Computed values

Formula	Space group	System	experimental value	Theory	Remark	Result
Au3Bi2PS6	P-3m1	-	-	MACE-MPA-0 (machine-learned potential)	-	lowest zone-centre optic mode frequency (negative when imaginary) -265.9 1/cm
CoIrRuSi<sub>6</sub>	Imm2, No. 44	-	-	r²SCAN	-	volume 14.0 Å³ per atom
HfO<sub>3</sub>Pb	I4/m, No. 87	-	-	MS2	-	electron band mass 0.39 m_e
LiO<sub>8</sub>	C2/m, No. 12	(001)-plane biaxial strain: -1%	-	PBE+D3(BJ)	-	electronic DOS in a window of about ±0.2 eV centered on the Fermi energy 0.333 states/eV per atom; E<sub>strain</sub> 1.071 meV atom⁻¹; average in-plane normal stress (+ tensile, − compressive) -1.063 GPa
HfZrTiN3	C2/c	-	-	MACE-MPA-0 (machine-learned potential)	-	volume 11.3 Å³ per atom
Cs<sub>2</sub>F<sub>9</sub>KMn<sub>3</sub>	R3m, No. 160	-	-	r²SCAN	-	highest spin moment of any atom 4.600 μB
CsCl-type LiPd	Pm-3m	-	-	WC	-	bulk modulus 83 GPa
Mo<sub>2</sub>SeTe<sub>3</sub>	-	2D form, in-plane ε<sub>xx</sub> = ε<sub>yy</sub> = +1.5%	-	LDA	doubtful	electron work function 4.70 eV
Ge<sub>2</sub>NiPt	Pmc2<sub>1</sub>, No. 26	+3.6% biaxial strain parallel to (001), zero out-of-plane strain	-	PBEsol	-	electronic DOS in a window of about ±0.2 eV centered on the Fermi energy 0.340 states/eV per atom; average in-plane normal stress (+ tensile, − compressive) 8.959 GPa
Ti<sub>2</sub>W<sub>5</sub>	Fmmm, No. 69	[100] axis strained uniaxially by +1%	-	PBEsol	-	lattice parameter a 3.178 Å; b-axis lattice constant 4.471 Å; unit-cell parameter c 31.02 Å; theoretical density 15.29 g/cc; mean distance to the closest neighbouring atom 2.719 Å; minimum first-shell coordination distance d<sub>min</sub> of Ti 2.732 Å
cubic BiRb<sub>3</sub>	Fm-3m, No. 225	[110] axis strained uniaxially by -1.6%	-	r²SCAN	-	E<sub>strain</sub> 0.524 meV atom⁻¹; uniaxial tensile stress (negative in compression) -0.225 GPa
AgAu2In	F-43m	-	-	r²SCAN	-	formation energy -0.10 eV atom⁻¹
2H-S<sub>2</sub>Sn	-	-	band gap 2.28 eV (single crystal, XPS and inverse photoemission)	PBE+D3	-	calculated band gap 1.17 eV
ScB2N3	P-3m1	on the lattice of AlB2N3	-	rev-vdW-DF2	-	mean distance to the closest neighbouring atom 1.678 Å; Sc-site bond length averaged over the 3 nearest neighbours 1.904 Å
BN<sub>4</sub>Sc<sub>3</sub>	I4/mmm, No. 139	-	-	PBE	-	theoretical density 3.934 g/cc; mean distance to the closest neighbouring atom 1.887 Å; lattice parameter a 4.598 Å; unit-cell parameter c 8.055 Å; B-site bond length averaged over the 6 nearest neighbours 2.059 Å
TaFe2Al	Fm-3m	on the lattice of CrFe2Al	-	PET-OMat-S (machine-learned potential)	-	lowest zone-centre optic mode frequency (negative when imaginary) 265.9 1/cm